Calculated properties

## YHfP₂ (R3̄m, #166), (112̄0) facet, film thickness 3.8 Å
r²SCAN results
calculated VBM–CBM gap: 0.0 eV

## MoRh₂Co (I4/mmm, #139), (100) facet, film thickness 5.6 Å
PBEsol+DMFT results
calculated VBM–CBM gap: 0.0 eV

## CaYCuTe₃ (P2₁/m, #11), (010) facet, film thickness 6.3 Å
HSE06 results
calculated VBM–CBM gap: 1.0 eV

## BaRhZn₂ (R3m, #160), (112̄0) facet, film thickness 8.7 Å
PBEsol results
calculated VBM–CBM gap: 0.0 eV

## NaRaIrH₆ (F4̄3m, #216), (110) facet, film thickness 11.2 Å
r²SCAN results
calculated VBM–CBM gap: 3.5 eV

## BaMgS₂ (Pnma, #62), (100) facet, film thickness 14.3 Å
HSE06 results
calculated VBM–CBM gap: 2.1 eV

## KTlCl₄ (I4₁/a, #88), (001) facet, film thickness 3.8 Å
HSE12s results
calculated VBM–CBM gap: 4.8 eV

## TiSn₄Se₁₀ (C2/m, #12), 2D sheet, 1 layer thick
rVV10 results
calculated VBM–CBM gap: 0.0 eV

## NaGeP (P6₃mc, #186)
HSE06 results
calculated VBM–CBM gap: 1.2 eV

## PdNi₂Sn₄ (R3̄m, #166)
HISS results
calculated VBM–CBM gap: 0.0 eV

## OsGa2 (Fddd), (001) surface, 4.3 Å film
r²SCAN results
calculated VBM–CBM gap: 0.0 eV

## LiTl₂TiCl₆, thin (101̄0)-oriented layer, ~12 Å thick, indexed on the ordered crystal's axes, outermost Cl replaced by F
PBEsol results
calculated VBM–CBM gap: 0.2 eV

## Fe₆Co (R3̄, #148)
LDA results
calculated VBM–CBM gap: 0.0 eV

## beta-Mn-type Mo₃Al₂C, (001) facet, film thickness 5.1 Å
HSE06 results
calculated VBM–CBM gap: 0.0 eV
experimental value: bulk Mo3Al2C (P4132): band gap 0 eV (a metal, no gap)

## In₃GaAs₄ (P3m1, #156)
HSE06 results
calculated VBM–CBM gap: 0.3 eV
experimental value: In0.75Ga0.25As (alloy, F-43m): band gap 0.57 eV (12 K, band-to-band photoluminescence peak)

## Sn5Se6 (C2/m)
PBEsol results
calculated VBM–CBM gap: 0.0 eV